NbW3S4Se4 [No. 44] by GFN1-xTB (tight binding) -> mean atomic volume 18 Å3/atom
HfScRu [No. 47], ε_[010] = -0.75%, uniaxial by r²SCAN -> maximum distance from Sc to its first-shell neighbors 3.231 Å, mean transverse normal strain 0.259 %
Rh2Ni3 [No. 139] by PET-OMat-S (machine-learned potential) -> B0 210 GPa
Mn2NiO8 [No. 147], FM configuration by r2SCAN+rVV10 -> net spin moment 0.2 μ_B/atom
Tl2HCl [No. 123] by r²SCAN -> electron band mass 0.38 m_e
Fe3Ga [No. 223] by PBEsol -> average DOS within approximately ±0.2 eV of the Fermi level 0.655 states/eV per atom, spin polarization around the Fermi energy -4.07 %, maximum spin magnetic moment on a single atom 2.172 μ_B [expt.: Fe3Ga (Fm-3m): ordered moment 2.5 μB (for Fe)]
ordered Sr0.2Ca0.8Ag [No. 123], (001) plane strained biaxially by -0.5% by mTASK -> average DOS within approximately ±0.2 eV of the Fermi level 0.621 states/eV per atom
ZrPtSe3Te [Cm], at 1.5 GPa by LDA -> average DOS within approximately ±0.2 eV of the Fermi level 0.260 states/eV per atom
Ce2CoNiN [No. 123] by MACE-MPA-0 (machine-learned potential) -> elastic constant C44 11.63 GPa, Voigt-Reuss-Hill Poisson ratio ν_VRH 0.396
InCrO2 [C2/m], -0.75% biaxial strain in the (010) plane by PBEsol -> net spin moment 0.0 μ_B/atom
WCrNi [Imma] by optPBE-vdW -> mean atomic volume 13 Å3/atom
ZrAu3S4 [No. 215] by LDA -> average DOS within approximately ±0.2 eV of the Fermi level 0.838 states/eV per atom